DFT results

[r2SCAN+rVV10] HgCdAsBr (space group P2/m): energy of formation = -0.42 eV/atom
[r2SCAN] Gd6Ag2Au (space group P-62m): largest atomic moment = 7.62 μB, magnetisation = 2.32 T, size of the spin polarisation at Fermi level = 54 %, lead of parallel spins over the best other order = 80 meV per magnetic atom
[r2SCAN] Sr2MgPoO6 (space group P21/c): density = 6.28 g/cm³, energy above competing phases = -36 meV/atom, cohesive energy = 4.75 eV/atom
[r2SCAN] CsHgBr3 (space group Pm-3m): density = 5.42 g/cm³, energy above competing phases = 27 meV/atom, cohesive energy = 2.20 eV/atom, states at Fermi level = 0.14 per eV per atom
[r2SCAN] SrFe2O4 (space group P21/m): largest atomic moment = 3.87 μB, magnetisation = 0.00 T, lead of parallel spins over the best other order = -29 meV per magnetic atom
[r2SCAN+U] CaCrF7 (space group Imma): energy of formation = -2.91 eV/atom
[r2SCAN] PdSnF6 (space group R-3): density = 5.00 g/cm³, energy above competing phases = -59 meV/atom, cohesive energy = 3.81 eV/atom
[PBE] cubic RbBH4 (space group F-43m): theoretical band gap = 6.11 eV
[r2SCAN+rVV10] SrPb3 (space group Pm-3m): energy of formation = -0.46 eV/atom
[r2SCAN+rVV10] Cd3GaSb3 (space group Cc): volume = 29.6 Å³/atom
[PBE] PrMgZn2 (space group Fm-3m): shear modulus = 32 GPa, Young's modulus = 80 GPa
[r2SCAN+U] Cr3VO6 (space group R3): energy of formation = -2.40 eV/atom
[r2SCAN] PdReF6 (space group R-3): largest atomic moment = 1.34 μB, magnetisation = 0.11 T
[r2SCAN+U] AlPO4 (space group P63mc): volume = 17.5 Å³/atom; vs experiment: AlPO4 (P3221): volume = 12.88 Å³/atom (298 K, diffraction)
[r2SCAN+U] Ni2GaO4 (space group Imma): density = 5.92 g/cm³, states at Fermi level = 0.259 per eV per atom
[r2SCAN] GaOsO4 (space group P-421m): theoretical least direct gap = 0.24 eV